First-principles data

formula; symmetry; case; experimental value; method; cell volume per atom [Å³/atom]
C4H12F4O2S2Sn2; P-1; -; volume 11.90 Å³/atom (100 K, diffraction); HSE06+D3; 12.1
SnHg2GeSb3P; P1; at 4 GPa; -; r²SCAN; 28.5
VMgF5; C2/c; -; -; r²SCAN; 11.8
Al2CuNi; P4/mmm; -1% biaxial strain parallel to (001); -; PBEsol; 12.2
BaLa2O4; Cmcm; +0.75% uniaxial strain along [100]; -; r²SCAN; 18.4
WZn2MnO6; P1; spin-parallel state; -; PBEsol; 10.8
silver selenide; Cmcm; -; Ag2Se (P212121): volume 19.80 Å³/atom (diffraction); PBEsol; 21.6
Ta2SrK2O7; I4/mmm; -2% axial strain in the [110] direction; unstrained Ta2SrK2O7 (I4/mmm): volume 14.42 Å³/atom (diffraction); HSE06; 14.3